crystal	space group	system	functional	bulk modulus [GPa]	experimental value
NaCl-type SeSr	-	-	DFT-PBEsol	45	bulk modulus = 45.2 GPa (powder)
wurtzite TeZn	P6_3mc	at 3 GPa	DFT-PBEsol	63	TeZn (F-43m) at ambient pressure: bulk modulus = 51 GPa
wurtzite SZn	-	-	PET-OMAD-S (machine-learned potential)	75	bulk modulus = 80 GPa (energy-dispersive x-ray diffraction in a diamond anvil cell)
Ba3CdF8	Pm-3m	-	DFT-PBEsol	71	-
ilmenite-type MgO3Si	-	at 12 GPa	DFT-PBEsol	255	MgO3Si (ilmenite, R-3) at ambient pressure: bulk modulus = 212 GPa (adiabatic)
ordered Mg0.5Zn0.5O	R-3m	-	DFT-PBEsol	173	-
GaHSnSr	P3m1	-	DFT-PBEsol	44	-
CaCd	Pm-3m	on the lattice of SrCd	DFT (r2SCAN)	15	-
B20 AlPt	-	at 7.5 GPa	DFT-PBEsol	239	-
CsCl-type AlRh	-	at 1.5 GPa	PET-OMAD-S (machine-learned potential)	197	-
IIn	P6_3/mmc	on the lattice of LaI	DFT-PBEsol	30	-
ordered CdTe0.25Se0.75	P-43m	-	DFT-PBEsol	49	-
Li	Fm-3m	-	PET-OMAD-S (machine-learned potential)	13	Li (Im-3m): bulk modulus = 12 GPa (298 K)
C4HfNb3	Pm-3m	-	PET-OMAD-S (machine-learned potential)	264	-
CMo2N2Nb	P-6m2	-	DFT-PBEsol	366	-
otavite (CdCO3)	R-3c	-	DFT-PBEsol	103	bulk modulus = 97 GPa
Al3Rh	Pm-3m	-	PET-OMAD-S (machine-learned potential)	136	-
AuInPdSb	P3m1	-	DFT-PBEsol	108	-
cubic antiperovskite BiNSr3	-	-	PET-OMAD-S (machine-learned potential)	49	-
CsK3Br4	Pm-3m	-	DFT-PBEsol	14	-
MgO	Fm-3m	at 3 GPa	DFT-PBEsol	170	MgO (Fm-3m) at ambient pressure: bulk modulus = 162.8 GPa (single crystal, adiabatic, ultrasonic)
BeMoO4	I-4	-	DFT-PBEsol	82	-
BrCu	P6_3mc	-	DFT-PBEsol	54	BrCu (F-43m): bulk modulus = 38.7 GPa
GaInN3Sc	P3m1	+1.5% biaxial strain in the (0001) plane	DFT-PBEsol	184	-